Simulation summary

compound	symmetry	system	experiment	method	remark	result
trigonal barium zinc oxide	P3$_{1}$21	-	volume 17.00 Å³/atom (diffraction)	mBEEF	-	atomic volume 17.1 Å³/atom
rhombohedral CdIn$_{2}$SiO$_{6}$	R3	+2.25% (0001) biaxial strain	-	PBEsol	-	calculated minimum direct band gap 1.385 eV
rhombohedral MgInGaHfO$_{6}$	R3	-	-	r2SCAN	-	atomic volume 11.3 Å³/atom
rhombohedral KCuAgBiCl$_{6}$	R3	-	-	vdW-DF-cx	doubtful: it relaxed to a cell whose proportions differ from the given one's by over 8%	directional harmonic mean hole mass ⟨1/m$_{h}$*⟩⁻¹ 3.718 m0
half-Heusler NbIrSn	-	-	-	HSE06	doubtful	directional harmonic mean hole mass ⟨1/m$_{h}$*⟩⁻¹ 0.657 m0
rhombohedral Mn$_{3}$Fe$_{5}$	R32	-	-	SevenNet-l3i5 (machine-learned potential)	doubtful: it relaxed to a cell whose proportions differ from the given one's by over 8%	atomic volume 11.4 Å³/atom
tetragonal CaAuHg$_{3}$	I4mm	-	-	HSE12s	-	lowest ω$_{opt}$(Γ) (< 0 if imaginary) 33.95 cm^-1
FeSi	P6/mmm	-	-	LDA	doubtful	spin polarization near the Fermi level -62.96 %
rhombohedral Li$_{4}$AgI$_{5}$	R3m	-	-	HSE06	-	calculated minimum direct band gap 3.702 eV
chalcopyrite copper indium disulfide	-	-	volume 21.22 Å³/atom (diffraction)	PET-OMAD-S+D3(BJ) (machine-learned potential)	-	atomic volume 20.1 Å³/atom
triclinic Mn$_{2}$WCo$_{3}$Pt$_{3}$Ni$_{3}$	P$\bar{1}$	-	-	WC	-	magnetization M 0.96 Bohr magnetons per atom
trigonal SrCr$_{2}$Sb$_{2}$	P$\bar{3}$m1	-	-	PET-OMat-S (machine-learned potential)	without LO-TO splitting	highest Γ-point phonon frequency 182 cm^-1
monoclinic ordered K$_{0.5}$Na$_{0.5}$NbO$_{3}$	Pm	-	K0.5Na0.5NbO3 (alloy, Amm2): electronic permittivity 4.8 (99% dense, 295 K, oscillator fit to infrared reflectivity and THz spectra); K0.5Na0.5NbO3 (alloy, Amm2): refractive index 2.23 (film, at 670 nm, along c, 298 K, approximate value, waveguide refractometry)	r2SCAN	-	average electronic part of the relative permittivity 4.839; static refractive index n(0) averaged over directions 2.200
orthorhombic NiSbTe	Pmn2$_{1}$	-	-	HSE06	-	DOS within ~0.2 eV of E$_{F}$ 0.416 states/eV per atom
MgHg2Te3	Cmc21	-	-	r2SCAN	-	average electron effective mass 0.07 m0
orthorhombic Sc$_{3}$As$_{2}$S	Immm	P = 15 GPa	-	MS-B86bl	-	DOS within ~0.2 eV of E$_{F}$ 0.246 states/eV per atom
cubic Au$_{7}$Ga	Fm$\bar{3}$m	-	-	PET-OMat-S (machine-learned potential)	-	E$_{form}$ -0.05 eV/atom
MgYCu2Ga2	P-3m1	on the lattice of MgYIr2Ga2	-	PBEsol	-	calculated band-gap energy 0.00 eV
platinum	-	-	plasma energy 5.15 eV (Drude fit by eye to infrared optical constants)	r2SCAN	-	DOS within ~0.2 eV of E$_{F}$ 1.753 states/eV per atom; ⟨v$_{F}$⟩ 4.301 10⁵ m/s; unscreened plasma energy averaged over polarisation directions 8.894 eV; mean ρ$_{0}$ × λ over crystal directions 3.579 10⁻¹⁶ Ω m²
hexagonal ordered Sn$_{0.5}$Ge$_{0.5}$	P$\bar{6}$m2	-2% [0001] uniaxial strain	-	r2SCAN	-	lattice parameter a 4.329 Å; lattice parameter c 6.995 Å; theoretical density 5.599 g/cm3; mean nearest-neighbor separation 2.551 Å; shortest Sn–neighbor distance in the first coordination shell 2.644 Å; longest Sn bond length in the first coordination shell 2.810 Å
tetragonal Mg$_{4}$ZnSn	P4/mmm	-	-	HSE06	-	calculated band-gap energy 0.00 eV
monoclinic La$_{2}$HfZrO$_{7}$	Cm	P = 5 GPa	-	PBEsol	-	lowest ω$_{opt}$(Γ) (< 0 if imaginary) 99.89 cm^-1; average electronic part of the relative permittivity 5.289; static refractive index n(0) averaged over directions 2.300
LaYPt2	Amm2	-0.8% biaxial strain in the (001) plane	-	MS-B86bl	-	DOS within ~0.2 eV of E$_{F}$ 0.670 states/eV per atom; ⟨v$_{F}$⟩ 4.719 10⁵ m/s; E(ε) − E(0) 1.303 meV/atom; avg. in-plane stress (+ = tension) -1.058 GPa
tetragonal OsGa$_{3}$	P4$_{2}$/mnm	P = 9 GPa	-	HSE06	-	calculated band-gap energy 1.06 eV